At the r2SCAN shifted to the HSE06 gap level, orthorhombic ErBiGeO5 (Pbca, #61) shows a refractive index at 589 nm (along a) of 2.06, a refractive index at 589 nm (along b) of 2.05 and a refractive index at 589 nm (along c) of 2.05. According to r2SCAN+rVV10 shifted to the HSE06 gap, triclinic TlCu2HfBr8 (P-1, #2) has a refractive index at 589 nm (at 23° from b) of 1.51, a refractive index at 589 nm (at 48° from c) of 2.09 and a refractive index at 589 nm (at 34° from a) of 2.16. At the r2SCAN+rVV10 shifted to the HSE06 gap level, K2PbPuBr8 (P2/m) shows a refractive index at 589 nm (at 40° from a) of 1.90, a refractive index at 589 nm (along b) of 2.00 and a refractive index at 589 nm (at 44° from c) of 2.13. According to r2SCAN shifted to the HSE06 gap, triclinic AgCu2RuF8 (P-1, #2) has a refractive index at 589 nm (at 20° from c) of 2.42, a refractive index at 589 nm (at 40° from b) of 2.88 and a refractive index at 589 nm (at 47° from a) of 4.87. At the r2SCAN shifted to the HSE06 gap+SOC level, monoclinic BaBiAlSe4 (P21/m, #11) shows a refractive index at 589 nm (along b) of 3.19, a refractive index at 589 nm (along c) of 3.75 and a refractive index at 589 nm (perpendicular to the bc plane) of 3.86. At the r2SCAN shifted to the HSE06 gap level, orthorhombic Na2PO2N (Cmc21, #36) shows a refractive index at 589 nm (along a) of 1.59, a refractive index at 589 nm (along b) of 1.62 and a refractive index at 589 nm (along c) of 1.64. According to r2SCAN shifted to the HSE06 gap+SOC, KH2At (P21/m) has a refractive index at 589 nm (nearly perpendicular to the ab plane) of 1.74, a refractive index at 589 nm (at 9° from a) of 1.78 and a refractive index at 589 nm (along b) of 1.80. According to r2SCAN+U+rVV10 shifted to the HSE06 gap, orthorhombic K5TiCl8 (Cmmm, #65) has a refractive index at 589 nm (along a) of 1.58, a refractive index at 589 nm (along b) of 1.56 and a refractive index at 589 nm (along c) of 1.59. At the r2SCAN shifted to the HSE06 gap level, orthorhombic Na2PdS2 (Immm, #71) shows a refractive index at 589 nm (along a) of 3.16, a refractive index at 589 nm (along b) of 3.03 and a refractive index at 589 nm (along c) of 2.06. According to r2SCAN+U shifted to the HSE06 gap, monoclinic Co2CrO5 (C2/c, #15) has a refractive index at 589 nm (nearly perpendicular to the bc plane) of 3.97, a refractive index at 589 nm (at 23° from b) of 2.69 and a refractive index at 589 nm (at 24° from c) of 3.10. At the r2SCAN+U+rVV10 shifted to the HSE06 gap level, triclinic Tl2MnAcCl8 (P-1, #2) shows a refractive index at 589 nm (at 18° from b) of 1.95, a refractive index at 589 nm (at 34° from c) of 2.10 and a refractive index at 589 nm (at 43° from a) of 2.39. According to r2SCAN+rVV10 shifted to the HSE06 gap, orthorhombic BaAcAgS3 (Cmcm, #63) has a refractive index at 589 nm (along a) of 2.51, a refractive index at 589 nm (along b) of 2.44 and a refractive index at 589 nm (along c) of 2.45. According to r2SCAN shifted to the HSE06 gap, trigonal K2Bi2Al2O7 (P-3m1, #164) has a refractive index at 589 nm (across c) of 1.86 and a refractive index at 589 nm (along c) of 1.82. At the r2SCAN shifted to the HSE06 gap level, monoclinic Hg2VO3(AsO4) (Cm, #8) shows a refractive index at 589 nm (at 29° from a) of 2.04, a refractive index at 589 nm (along b) of 2.18 and a refractive index at 589 nm (at 42° from c) of 2.20. At the r2SCAN+rVV10 shifted to the HSE06 gap level, α-selenium monobromide shows a refractive index at 589 nm (along a) of 3.12, a refractive index at 589 nm (along b) of 2.61 and a refractive index at 589 nm (along c) of 2.79. According to r2SCAN+rVV10 shifted to the HSE06 gap, monoclinic BaAg2SiTe2S2 (C2, #5) has a refractive index at 589 nm (along b) of 2.83, a refractive index at 589 nm (at 29° from a) of 2.90 and a refractive index at 589 nm (at 12° from c) of 3.07. At the r2SCAN+rVV10 shifted to the HSE06 gap level, triclinic C21H14N4 (P-1, #2) shows a refractive index at 589 nm (at 49° from a) of 1.63, a refractive index at 589 nm (at 23° from c) of 1.79 and a refractive index at 589 nm (at 40° from b) of 1.92. At the r2SCAN shifted to the HSE06 gap level, monoclinic CuAuSe2S2 (P21/m, #11) shows a refractive index at 589 nm (at 20° from a) of 3.48, a refractive index at 589 nm (along b) of 4.11 and a refractive index at 589 nm (at 17° from c) of 5.69. At the r2SCAN+rVV10 shifted to the HSE06 gap level, C12H16N6Zn (Fddd) shows a refractive index at 589 nm (along a) of 1.60, a refractive index at 589 nm (along b) of 1.75 and a refractive index at 589 nm (along c) of 2.07. At the r2SCAN shifted to the HSE06 gap level, tetragonal CsTcF8 (P4/nmm, #129) shows a refractive index at 589 nm (across c) of 1.83 and a refractive index at 589 nm (along c) of 1.81. According to r2SCAN shifted to the HSE06 gap, SrCaAs2O7 (P-1) has a refractive index at 589 nm (at 50° from c) of 1.74, a refractive index at 589 nm (at 43° from c) of 1.74 and a refractive index at 589 nm (at 29° from a) of 1.75. At the r2SCAN+rVV10 shifted to the HSE06 gap level, KCmSe2 (R-3m) shows a refractive index at 589 nm (across c) of 2.60 and a refractive index at 589 nm (along c) of 2.37. According to r2SCAN shifted to the HSE06 gap, rhombohedral Rb2Sn(IO3)6 (R-3, #148) has a refractive index at 589 nm (across c) of 1.98 and a refractive index at 589 nm (along c) of 2.07. At the r2SCAN+rVV10 shifted to the HSE06 gap level, Na2Ni(CN)4·3H2O (P-1) shows a refractive index at 589 nm (nearly perpendicular to the bc plane) of 1.52, a refractive index at 589 nm (at 39° from b) of 1.70 and a refractive index at 589 nm (at 38° from c) of 1.72. At the r2SCAN shifted to the HSE06 gap level, rhombohedral LiBa3OsO6 (R-3c, #167) shows a refractive index at 589 nm (across c) of 2.17 and a refractive index at 589 nm (along c) of 2.30. At the r2SCAN+rVV10 shifted to the HSE06 gap level, triclinic CH7N5O3 (P-1, #2) shows a refractive index at 589 nm (at 29° from b) of 1.43, a refractive index at 589 nm (at 62° from b) of 1.73 and a refractive index at 589 nm (at 33° from c) of 1.75. According to r2SCAN+rVV10 shifted to the HSE06 gap, triclinic AgC4NH3I (P-1, #2) has a refractive index at 589 nm (at 27° from b) of 1.97, a refractive index at 589 nm (at 33° from c) of 2.08 and a refractive index at 589 nm (at 49° from a) of 2.28. At the r2SCAN+U shifted to the HSE06 gap level, V2O3F3 (P1) shows a refractive index at 589 nm (at 58° from b) of 2.01, a refractive index at 589 nm (at 56° from c) of 2.14 and a refractive index at 589 nm (at 34° from c) of 2.23. At the r2SCAN shifted to the HSE06 gap+SOC level, orthorhombic Na2PbI4 (Cmmm, #65) shows a refractive index at 589 nm (along a) of 2.33, a refractive index at 589 nm (along b) of 2.33 and a refractive index at 589 nm (along c) of 2.39. At the r2SCAN shifted to the HSE06 gap level, orthorhombic strontium lanthanum gallate (Cmcm, #63) shows a refractive index at 589 nm (along a) of 2.00, a refractive index at 589 nm (along b) of 2.05 and a refractive index at 589 nm (along c) of 2.00. Experiment gives SrLaGaO4 (alloy, I4/mmm) a refractive index of 2.0189 (in the basal plane, ellipsometry at 488 nm) and a refractive index of 2.053 (along c, ellipsometry at 488 nm). According to r2SCAN+rVV10 shifted to the HSE06 gap, monoclinic Na3Ba2NpS6 (C2/m, #12) has a refractive index at 589 nm (at 40° from c) of 2.40, a refractive index at 589 nm (along b) of 2.43 and a refractive index at 589 nm (at 19° from a) of 2.53. According to r2SCAN shifted to the HSE06 gap, monoclinic AuScS2 (P2/c, #13) has a refractive index at 589 nm (along b) of 2.84, a refractive index at 589 nm (perpendicular to the ab plane) of 2.92 and a refractive index at 589 nm (along a) of 3.17.